r²SCAN run on tetragonal CoGeS₃ in P4₂/mcm finished: largest altermagnetic splitting = 0.35 eV, mean altermagnetic splitting = 0.084 eV, lead of the best altermagnetic order over the best other = 0.7 meV per magnetic atom
GGA-PBE run on rock-salt holmium monobismuthide (remark: 4f moments left out) finished: magnetic moment = 0.00 μB per atom
r²SCAN run on tetragonal Zr₄MoC₅ in I4/m finished: volume = 12.4 Å³ per atom
r2SCANh run on monoclinic V₂Br₅Cl in Cm finished: band gap by r2SCANh = 1.67 eV, excess of the least direct gap over the band gap by r2SCANh = 0.00 eV
r²SCAN run on SrNb2O6 in Amm2 finished: magnetic moment = 0.00 μB per atom
GGA-PBE run on orthorhombic Er₃O₄Br in Cmcm finished: density = 7.88 g/cm³, energy above competing phases = 0 meV/atom
GGA-PBEsol run on orthorhombic LaRhIn₂ in Cmcm finished: volume = 22.5 Å³ per atom; vs expt.: volume 22.85 Å³/atom (diffraction)
GGA-PBE run on rhombohedral Mg₂AlTaO₆ in R3 finished: computed band gap = 4.46 eV
r²SCAN run on orthorhombic lanthanum oxycyanamide in Fmmm finished: magnetic moment = 0.00 μB per atom
r2SCAN+rVV10 run on rhombohedral Tl₂SiTeO₆ in R3 finished: bulk modulus = 44 GPa
HSE run on rhombohedral Ba₃Ac₂Sb₂Se₃ in R3m finished: computed least direct gap = 0.87 eV
r²SCAN run on cubic Mg₂NiGa in Fm3̄m finished: bulk modulus = 77 GPa
GGA-PBE run on hexagonal LaGa₂Ge₂ in P6₃/mmc finished: formation energy = -0.38 eV per atom
r2SCAN+rVV10 run on rock-salt CaS in Fm-3m finished: density = 2.62 g/cm³, energy above competing phases = -399 meV/atom, cohesive energy = 5.13 eV/atom; vs expt.: density 2.59 g/cm³ (oldhamite, cubic), cohesive energy 219.1 kcal/mol, or 4.751 eV per atom (rock salt)
r²SCAN run on elpasolite Rb₂KCuF₆ finished: largest atomic moment = 1.22 μB, magnetisation = 0.00 T, lead of parallel spins over the best other order = -2 meV per magnetic atom
r²SCAN run on rhombohedral MnTi₄N₅ in R3̄m finished: formation energy = -1.65 eV per atom
r²SCAN run on orthorhombic RbMn₃O₆ in Cmcm finished: density = 3.93 g/cm³, energy above competing phases = -11 meV/atom, cohesive energy = 4.83 eV/atom
r2SCAN+rVV10 run on tetragonal NaAgHgO₂ in I4mm finished: formation energy = -0.69 eV per atom
r2SCAN+D3 run on monoclinic MgF₂·5H₂O in C2/c finished: volume = 7.6 Å³ per atom
r2SCAN+U run on tetragonal dicalcium manganate in I4/mmm finished: formation energy = -2.78 eV per atom
r²SCAN run on UCm2O5 in R-3m finished: density = 11.65 g/cm³, cohesive energy = 6.95 eV/atom
r2SCAN+U run on cubic NaTl₂CeF₆ in Fm3̄m finished: density = 6.24 g/cm³, energy above competing phases = 85 meV/atom
r²SCAN run on rhombohedral ZnPtF₆ in R3̄ finished: density = 6.32 g/cm³, energy above competing phases = -85 meV/atom, cohesive energy = 3.51 eV/atom; vs expt.: density 6.31 g/cm³ (LiSbF6 type, powder)
r2SCAN+U run on CrOsO4 in P-421m finished: magnetic moment = 0.00 μB per atom